DFT results

* ordered Cd0.5Zn0.5Te0.25Se0.75 (C2): r2SCAN lattice contribution to the thermal conductivity along a at 300 K (Boltzmann transport, r2SCAN functional) 5.03 W/m·K, phonon thermal conductivity along b at 300 K from r²SCAN Boltzmann transport calculations 5.08 W/m·K, κL,c(300 K) from DFT (r2SCAN) + phonon BTE 5.10 W/m·K, mean free path above which phonons carry half of the heat at 300 K (Boltzmann transport, r²SCAN) 122.4 nm, r2SCAN-BTE orientationally averaged lattice thermal conductivity at 300 K in the isotopically pure limit 5.18 W/m·K, proportion of heat-carrying phonon scattering due to four-phonon interactions in an r2SCAN BTE calculation at 300 K 16.1 %
* Sm3GaO6 (Cmc21): r2SCAN lattice contribution to the thermal conductivity along a at 300 K (Boltzmann transport, r2SCAN functional) 4.91 W/m·K, phonon thermal conductivity along b at 300 K from r²SCAN Boltzmann transport calculations 4.19 W/m·K, κL,c(300 K) from DFT (r2SCAN) + phonon BTE 6.25 W/m·K, mean free path above which phonons carry half of the heat at 300 K (Boltzmann transport, r²SCAN) 66.4 nm, r2SCAN-BTE orientationally averaged lattice thermal conductivity at 300 K in the isotopically pure limit 5.17 W/m·K, proportion of heat-carrying phonon scattering due to four-phonon interactions in an r2SCAN BTE calculation at 300 K 5.1 %
* NbSiO4 (I41/amd): r2SCAN (remark: without scattering by spins) lattice contribution to the thermal conductivity along a at 300 K (Boltzmann transport, r2SCAN functional) 17.94 W/m·K, phonon thermal conductivity along b at 300 K from r²SCAN Boltzmann transport calculations 17.94 W/m·K, κL,c(300 K) from DFT (r2SCAN) + phonon BTE 27.94 W/m·K, r2SCAN-BTE orientationally averaged lattice thermal conductivity at 300 K in the isotopically pure limit 21.32 W/m·K, phonon thermal conductivity κph in the direction where it is highest, from the Boltzmann equation with r2SCAN at 300 K 27.94 W/m·K
* BaCa5O6 (C2/m): r2SCAN lattice contribution to the thermal conductivity along a at 300 K (Boltzmann transport, r2SCAN functional) 3.07 W/m·K, phonon thermal conductivity along b at 300 K from r²SCAN Boltzmann transport calculations 2.35 W/m·K, κL,c(300 K) from DFT (r2SCAN) + phonon BTE 3.33 W/m·K, mean free path above which phonons carry half of the heat at 300 K (Boltzmann transport, r²SCAN) 20.5 nm, r2SCAN-BTE orientationally averaged lattice thermal conductivity at 300 K in the isotopically pure limit 2.91 W/m·K, proportion of heat-carrying phonon scattering due to four-phonon interactions in an r2SCAN BTE calculation at 300 K 9.4 %
* As2OSe2 (P-1): r2SCAN+rVV10 lattice contribution to the thermal conductivity along a at 300 K (Boltzmann transport, r2SCAN functional) 1.14 W/m·K, phonon thermal conductivity along b at 300 K from r²SCAN Boltzmann transport calculations 2.08 W/m·K, κL,c(300 K) from DFT (r2SCAN) + phonon BTE 1.04 W/m·K, mean free path above which phonons carry half of the heat at 300 K (Boltzmann transport, r²SCAN) 20.0 nm, r2SCAN-BTE orientationally averaged lattice thermal conductivity at 300 K in the isotopically pure limit 1.39 W/m·K, proportion of heat-carrying phonon scattering due to four-phonon interactions in an r2SCAN BTE calculation at 300 K 8.0 %
* AcSeBr (P21/c): r2SCAN+rVV10 lattice contribution to the thermal conductivity along a at 300 K (Boltzmann transport, r2SCAN functional) 0.71 W/m·K, phonon thermal conductivity along b at 300 K from r²SCAN Boltzmann transport calculations 0.88 W/m·K, κL,c(300 K) from DFT (r2SCAN) + phonon BTE 1.26 W/m·K, mean free path above which phonons carry half of the heat at 300 K (Boltzmann transport, r²SCAN) 5.3 nm, r2SCAN-BTE orientationally averaged lattice thermal conductivity at 300 K in the isotopically pure limit 0.97 W/m·K, proportion of heat-carrying phonon scattering due to four-phonon interactions in an r2SCAN BTE calculation at 300 K 18.0 %
* RbCaSb (P4/nmm): r2SCAN lattice contribution to the thermal conductivity along a at 300 K (Boltzmann transport, r2SCAN functional) 1.69 W/m·K, phonon thermal conductivity along b at 300 K from r²SCAN Boltzmann transport calculations 1.69 W/m·K, κL,c(300 K) from DFT (r2SCAN) + phonon BTE 0.93 W/m·K, mean free path above which phonons carry half of the heat at 300 K (Boltzmann transport, r²SCAN) 10.8 nm, r2SCAN-BTE orientationally averaged lattice thermal conductivity at 300 K in the isotopically pure limit 1.46 W/m·K, Γ_4ph/Γ_total of heat-carrying phonons (r2SCAN, 300 K) 16.8 %
* BaBi2O6 (P-31m): r2SCAN lattice contribution to the thermal conductivity along a at 300 K (Boltzmann transport, r2SCAN functional) 4.95 W/m·K, phonon thermal conductivity along b at 300 K from r²SCAN Boltzmann transport calculations 4.95 W/m·K, κL,c(300 K) from DFT (r2SCAN) + phonon BTE 2.60 W/m·K, mean free path above which phonons carry half of the heat at 300 K (Boltzmann transport, r²SCAN) 21.8 nm, r2SCAN-BTE orientationally averaged lattice thermal conductivity at 300 K in the isotopically pure limit 4.17 W/m·K, proportion of heat-carrying phonon scattering due to four-phonon interactions in an r2SCAN BTE calculation at 300 K 6.5 %
* Mg2CdTe3 (Cc): r2SCAN+rVV10 lattice contribution to the thermal conductivity along a at 300 K (Boltzmann transport, r2SCAN functional) 4.63 W/m·K, phonon thermal conductivity along b at 300 K from r²SCAN Boltzmann transport calculations 4.28 W/m·K, κL,c(300 K) from DFT (r2SCAN) + phonon BTE 4.71 W/m·K, mean free path above which phonons carry half of the heat at 300 K (Boltzmann transport, r²SCAN) 162.7 nm, r2SCAN-BTE orientationally averaged lattice thermal conductivity at 300 K in the isotopically pure limit 4.56 W/m·K, proportion of heat-carrying phonon scattering due to four-phonon interactions in an r2SCAN BTE calculation at 300 K 18.5 %
* Zn2MoO4(TeO3) (P21): r2SCAN lattice contribution to the thermal conductivity along a at 300 K (Boltzmann transport, r2SCAN functional) 1.68 W/m·K, phonon thermal conductivity along b at 300 K from r²SCAN Boltzmann transport calculations 1.33 W/m·K, κL,c(300 K) from DFT (r2SCAN) + phonon BTE 1.31 W/m·K, mean free path above which phonons carry half of the heat at 300 K (Boltzmann transport, r²SCAN) 16.8 nm, r2SCAN-BTE orientationally averaged lattice thermal conductivity at 300 K in the isotopically pure limit 1.45 W/m·K, proportion of heat-carrying phonon scattering due to four-phonon interactions in an r2SCAN BTE calculation at 300 K 15.2 %
* AgCd2GaTe4 (I-42m): r2SCAN+rVV10 lattice contribution to the thermal conductivity along a at 300 K (Boltzmann transport, r2SCAN functional) 2.04 W/m·K, phonon thermal conductivity along b at 300 K from r²SCAN Boltzmann transport calculations 2.04 W/m·K, κL,c(300 K) from DFT (r2SCAN) + phonon BTE 2.10 W/m·K, mean free path above which phonons carry half of the heat at 300 K (Boltzmann transport, r²SCAN) 86.9 nm, r2SCAN-BTE orientationally averaged lattice thermal conductivity at 300 K in the isotopically pure limit 2.07 W/m·K, proportion of heat-carrying phonon scattering due to four-phonon interactions in an r2SCAN BTE calculation at 300 K 27.0 %
* orthorhombic ZnSiN2 (Pna21): r2SCAN lattice contribution to the thermal conductivity along a at 300 K (Boltzmann transport, r2SCAN functional) 50.73 W/m·K, phonon thermal conductivity along b at 300 K from r²SCAN Boltzmann transport calculations 52.18 W/m·K, κL,c(300 K) from DFT (r2SCAN) + phonon BTE 60.24 W/m·K, mean free path above which phonons carry half of the heat at 300 K (Boltzmann transport, r²SCAN) 701.4 nm, r2SCAN-BTE orientationally averaged lattice thermal conductivity at 300 K in the isotopically pure limit 56.23 W/m·K, proportion of heat-carrying phonon scattering due to four-phonon interactions in an r2SCAN BTE calculation at 300 K 3.6 %
* powellite (calcium molybdate): r2SCAN lattice contribution to the thermal conductivity along a at 300 K (Boltzmann transport, r2SCAN functional) 3.60 W/m·K, phonon thermal conductivity along b at 300 K from r²SCAN Boltzmann transport calculations 3.60 W/m·K, κL,c(300 K) from DFT (r2SCAN) + phonon BTE 3.31 W/m·K, mean free path above which phonons carry half of the heat at 300 K (Boltzmann transport, r²SCAN) 12.6 nm, r2SCAN-BTE orientationally averaged lattice thermal conductivity at 300 K in the isotopically pure limit 3.54 W/m·K, proportion of heat-carrying phonon scattering due to four-phonon interactions in an r2SCAN BTE calculation at 300 K 5.7 % [measured: thermal conductivity 3.95 W/(m K) (in the basal plane, 295 K, quoted from Flournoy and Brixner 1965), thermal conductivity 3.82 W/(m K) (along c, 295 K, quoted from Flournoy and Brixner 1965)]
* AgCd3InS5 (P1): r2SCAN lattice contribution to the thermal conductivity along a at 300 K (Boltzmann transport, r2SCAN functional) 2.58 W/m·K, phonon thermal conductivity along b at 300 K from r²SCAN Boltzmann transport calculations 2.21 W/m·K, κL,c(300 K) from DFT (r2SCAN) + phonon BTE 2.21 W/m·K, mean free path above which phonons carry half of the heat at 300 K (Boltzmann transport, r²SCAN) 89.1 nm, r2SCAN-BTE orientationally averaged lattice thermal conductivity at 300 K in the isotopically pure limit 2.35 W/m·K, proportion of heat-carrying phonon scattering due to four-phonon interactions in an r2SCAN BTE calculation at 300 K 28.2 %
* strontium germanate (P-1): r2SCAN lattice contribution to the thermal conductivity along a at 300 K (Boltzmann transport, r2SCAN functional) 1.96 W/m·K, phonon thermal conductivity along b at 300 K from r²SCAN Boltzmann transport calculations 2.07 W/m·K, κL,c(300 K) from DFT (r2SCAN) + phonon BTE 2.18 W/m·K, mean free path above which phonons carry half of the heat at 300 K (Boltzmann transport, r²SCAN) 30.6 nm, r2SCAN-BTE orientationally averaged lattice thermal conductivity at 300 K in the isotopically pure limit 2.16 W/m·K, proportion of heat-carrying phonon scattering due to four-phonon interactions in an r2SCAN BTE calculation at 300 K 6.5 %
* gadolinium disulfide (P21/c): r2SCAN (remark: without scattering by spins) lattice contribution to the thermal conductivity along a at 300 K (Boltzmann transport, r2SCAN functional) 2.68 W/m·K, phonon thermal conductivity along b at 300 K from r²SCAN Boltzmann transport calculations 3.01 W/m·K, κL,c(300 K) from DFT (r2SCAN) + phonon BTE 2.84 W/m·K, r2SCAN-BTE orientationally averaged lattice thermal conductivity at 300 K in the isotopically pure limit 2.86 W/m·K, phonon thermal conductivity κph in the direction where it is highest, from the Boltzmann equation with r2SCAN at 300 K 3.01 W/m·K
* Ra3Lu4O9 (R-3): r2SCAN lattice contribution to the thermal conductivity along a at 300 K (Boltzmann transport, r2SCAN functional) 1.75 W/m·K, phonon thermal conductivity along b at 300 K from r²SCAN Boltzmann transport calculations 1.75 W/m·K, κL,c(300 K) from DFT (r2SCAN) + phonon BTE 1.97 W/m·K, mean free path above which phonons carry half of the heat at 300 K (Boltzmann transport, r²SCAN) 9.8 nm, r2SCAN-BTE orientationally averaged lattice thermal conductivity at 300 K in the isotopically pure limit 1.83 W/m·K, proportion of heat-carrying phonon scattering due to four-phonon interactions in an r2SCAN BTE calculation at 300 K 12.8 %
* Ba2Zr7O16 (R-3): r2SCAN lattice contribution to the thermal conductivity along a at 300 K (Boltzmann transport, r2SCAN functional) 4.46 W/m·K, phonon thermal conductivity along b at 300 K from r²SCAN Boltzmann transport calculations 4.46 W/m·K, κL,c(300 K) from DFT (r2SCAN) + phonon BTE 5.93 W/m·K, mean free path above which phonons carry half of the heat at 300 K (Boltzmann transport, r²SCAN) 35.8 nm, r2SCAN-BTE orientationally averaged lattice thermal conductivity at 300 K in the isotopically pure limit 4.97 W/m·K, proportion of heat-carrying phonon scattering due to four-phonon interactions in an r2SCAN BTE calculation at 300 K 4.0 %
* InNbO4 (P2/c): r2SCAN+rVV10 lattice contribution to the thermal conductivity along a at 300 K (Boltzmann transport, r2SCAN functional) 10.89 W/m·K, phonon thermal conductivity along b at 300 K from r²SCAN Boltzmann transport calculations 7.33 W/m·K, κL,c(300 K) from DFT (r2SCAN) + phonon BTE 12.94 W/m·K, mean free path above which phonons carry half of the heat at 300 K (Boltzmann transport, r²SCAN) 41.3 nm, r2SCAN-BTE orientationally averaged lattice thermal conductivity at 300 K in the isotopically pure limit 10.40 W/m·K, proportion of heat-carrying phonon scattering due to four-phonon interactions in an r2SCAN BTE calculation at 300 K 4.1 %
* iron disilicide (Cmce): r2SCAN lattice contribution to the thermal conductivity along a at 300 K (Boltzmann transport, r2SCAN functional) 26.59 W/m·K, phonon thermal conductivity along b at 300 K from r²SCAN Boltzmann transport calculations 26.92 W/m·K, κL,c(300 K) from DFT (r2SCAN) + phonon BTE 27.23 W/m·K, mean free path above which phonons carry half of the heat at 300 K (Boltzmann transport, r²SCAN) 53.9 nm, r2SCAN-BTE orientationally averaged lattice thermal conductivity at 300 K in the isotopically pure limit 27.83 W/m·K, proportion of heat-carrying phonon scattering due to four-phonon interactions in an r2SCAN BTE calculation at 300 K 3.0 % [measured: thermal conductivity 4 W/(m K) (β, 300 K, lattice part), thermal conductivity 4 W/(m K) (300 K)]
* Cu3Te2S (Cmcm): r2SCAN (remark: without scattering by electrons; metallic, and in good metals electrons carry most of the heat; the lattice part leaves out scattering by electrons, so may be too high) lattice contribution to the thermal conductivity along a at 300 K (Boltzmann transport, r2SCAN functional) 2.88 W/m·K, phonon thermal conductivity along b at 300 K from r²SCAN Boltzmann transport calculations 2.86 W/m·K, κL,c(300 K) from DFT (r2SCAN) + phonon BTE 1.42 W/m·K, r2SCAN-BTE orientationally averaged lattice thermal conductivity at 300 K in the isotopically pure limit 2.40 W/m·K, phonon thermal conductivity κph in the direction where it is highest, from the Boltzmann equation with r2SCAN at 300 K 2.88 W/m·K
* calcite-type gallium borate: r2SCAN lattice contribution to the thermal conductivity along a at 300 K (Boltzmann transport, r2SCAN functional) 16.91 W/m·K, phonon thermal conductivity along b at 300 K from r²SCAN Boltzmann transport calculations 16.91 W/m·K, κL,c(300 K) from DFT (r2SCAN) + phonon BTE 17.49 W/m·K, mean free path above which phonons carry half of the heat at 300 K (Boltzmann transport, r²SCAN) 38.7 nm, r2SCAN-BTE orientationally averaged lattice thermal conductivity at 300 K in the isotopically pure limit 17.44 W/m·K, proportion of heat-carrying phonon scattering due to four-phonon interactions in an r2SCAN BTE calculation at 300 K 3.0 %
* CaCd2ZnSe4 (I-4): r2SCAN+rVV10 lattice contribution to the thermal conductivity along a at 300 K (Boltzmann transport, r2SCAN functional) 2.11 W/m·K, phonon thermal conductivity along b at 300 K from r²SCAN Boltzmann transport calculations 2.11 W/m·K, κL,c(300 K) from DFT (r2SCAN) + phonon BTE 1.63 W/m·K, mean free path above which phonons carry half of the heat at 300 K (Boltzmann transport, r²SCAN) 28.0 nm, r2SCAN-BTE orientationally averaged lattice thermal conductivity at 300 K in the isotopically pure limit 1.96 W/m·K, proportion of heat-carrying phonon scattering due to four-phonon interactions in an r2SCAN BTE calculation at 300 K 17.3 %
* Ca5P8 (C2/m): r2SCAN lattice contribution to the thermal conductivity along a at 300 K (Boltzmann transport, r2SCAN functional) 4.62 W/m·K, phonon thermal conductivity along b at 300 K from r²SCAN Boltzmann transport calculations 4.62 W/m·K, κL,c(300 K) from DFT (r2SCAN) + phonon BTE 5.60 W/m·K, mean free path above which phonons carry half of the heat at 300 K (Boltzmann transport, r²SCAN) 28.3 nm, r2SCAN-BTE orientationally averaged lattice thermal conductivity at 300 K in the isotopically pure limit 5.09 W/m·K, proportion of heat-carrying phonon scattering due to four-phonon interactions in an r2SCAN BTE calculation at 300 K 9.0 %